{"compound": "ZnO", "space_group": "I4cm", "method": "LDA", "calculated minimum direct band gap [eV]": 0.868, "observed": "ZnO (wurtzite, P63mc): band gap = 3.2 eV"}
{"compound": "Pb5S4Se", "space_group": "I4/m", "system": "(100) surface, 9.4 Å film", "method": "HSE12", "calculated minimum direct band gap [eV]": 1.986}
{"compound": "ZrS2I2", "space_group": "P-1", "system": "freestanding sheet, 2 layers", "method": "HSE06+D3", "calculated minimum direct band gap [eV]": 2.269}
{"compound": "Bi3GaO6(001)", "space_group": "P2_1/c", "system": "8.1 Å film", "method": "r²SCAN", "calculated minimum direct band gap [eV]": 3.097}
{"compound": "YbF3", "system": "(010) film, about 10 Å thick", "method": "HSE", "remark": "4f levels left out", "calculated minimum direct band gap [eV]": 9.132}
{"compound": "Mg2HgZnS4", "space_group": "P3m1", "system": "(11-20) surface, 6.0 Å film", "method": "HSEsol", "calculated minimum direct band gap [eV]": 3.137}
{"compound": "Ba2AuP", "system": "(110)-cut slab, about 8 Å thick (on the ordered crystal's own axes), with As for the outermost P", "method": "HSE", "calculated minimum direct band gap [eV]": 0.681}
{"compound": "LiBaP(11-20)", "space_group": "P6_3/mmc", "system": "9.0 Å film", "method": "HSE", "calculated minimum direct band gap [eV]": 1.406}
{"compound": "K2NiF4-type Ca2SiO4(001)", "system": "17.4 Å film", "method": "HISS", "calculated minimum direct band gap [eV]": 5.225}
{"compound": "wurtzite-derived BeSiN2(010)", "system": "8.6 Å film", "method": "HLE17", "calculated minimum direct band gap [eV]": 4.018}
{"compound": "ZrTeHI", "space_group": "R3m", "method": "HISS", "calculated minimum direct band gap [eV]": 2.627, "hole effective mass (harmonic mean over directions) [m0]": 0.578}
{"compound": "Mg3HfTi2N6(010)", "space_group": "C2/m", "system": "13.8 Å film", "method": "GGA-PBEsol", "calculated minimum direct band gap [eV]": 0.646}
{"compound": "Sr2SnO4(110)", "space_group": "Cmce", "system": "5.2 Å film", "method": "HSE", "calculated minimum direct band gap [eV]": 3.667, "observed": "bulk Sr2SnO4 (Cmce): optical gap = 4.6 eV (roughly, at an unstated temperature, by optical absorption)"}
{"compound": "RbLaS2", "space_group": "R-3m", "method": "GW (G₀W₀@r2SCAN)", "calculated minimum direct band gap [eV]": 4.152}
{"compound": "HgZnTe2", "space_group": "Pna2_1", "method": "r²SCAN", "calculated minimum direct band gap [eV]": 0.596}
{"compound": "Ag2HgGeSe3Te(010)", "space_group": "Cm", "system": "12.6 Å film", "method": "MS0", "calculated minimum direct band gap [eV]": 0.823}
{"compound": "Sn2SSe3", "space_group": "P-1", "method": "HSE06+D3", "calculated minimum direct band gap [eV]": 1.371}
{"compound": "Cu2CrSe4", "space_group": "P-42m", "system": "freestanding sheet, 1 layer", "method": "rev-vdW-DF2", "remark": "doubtful: the gap is so narrow that the bands may be crossed or inverted", "calculated minimum direct band gap [eV]": 0.480}
{"compound": "Sc2CF2", "space_group": "R-3m", "method": "vdW-DF3-opt1", "calculated minimum direct band gap [eV]": 1.386}
{"compound": "PtSSe", "space_group": "R-3m", "system": "sheet, 2 layers", "method": "MS1", "calculated minimum direct band gap [eV]": 1.719}
{"compound": "Sn2GeSi", "space_group": "P21/m", "method": "HSE", "calculated minimum direct band gap [eV]": 0.571}
{"compound": "SnZnTe2", "space_group": "P63mc", "system": "sheet, 1 layer", "method": "HSE06+D3(BJ)", "calculated minimum direct band gap [eV]": 1.781}
{"compound": "PdCrO4(110)", "space_group": "I4_1md", "system": "4.5 Å film", "method": "MGGAC", "calculated minimum direct band gap [eV]": 1.216}
{"compound": "CsHSe(11-20)", "space_group": "R3m", "system": "14.0 Å film", "method": "r²SCAN", "calculated minimum direct band gap [eV]": 3.123}
{"compound": "Nb2Sn3S10", "space_group": "C2/m", "system": "freestanding sheet, 2 layers", "method": "TASK", "calculated minimum direct band gap [eV]": 0.433}
{"compound": "ZnSnF6", "space_group": "R-3", "method": "HSE", "calculated minimum direct band gap [eV]": 6.248}
{"compound": "SrGeN2", "space_group": "P21/c", "system": "(001) surface, 5.2 Å film", "method": "GGA-PBEsol", "calculated minimum direct band gap [eV]": 1.427}
{"compound": "Li2PtBr6", "space_group": "P-31m", "system": "freestanding sheet, 2 layers", "method": "HSE12s", "calculated minimum direct band gap [eV]": 3.134}
{"compound": "AgCd2GaSe4(100)", "space_group": "I-42m", "system": "9.0 Å film", "method": "HISS", "calculated minimum direct band gap [eV]": 2.385, "observed": "bulk AgCd2GaSe4 (Pmn21): band gap = 1.7 eV (293 K, optical absorption edge)"}
{"compound": "Na3LiWO5", "space_group": "P-1", "system": "(001) surface, 14.1 Å film", "method": "r²SCAN", "calculated minimum direct band gap [eV]": 3.929}
{"compound": "LiLa2O3H", "space_group": "Immm", "method": "r²SCAN", "calculated minimum direct band gap [eV]": 3.115}
{"compound": "MgZn2O3", "space_group": "P-3m1", "system": "(11-20) surface, 6.0 Å film", "method": "GGA-PBEsol", "calculated minimum direct band gap [eV]": 0.666, "observed": "MgZn2O3 (alloy, P63mc): band gap = 3.99 eV (film, optical transmission)"}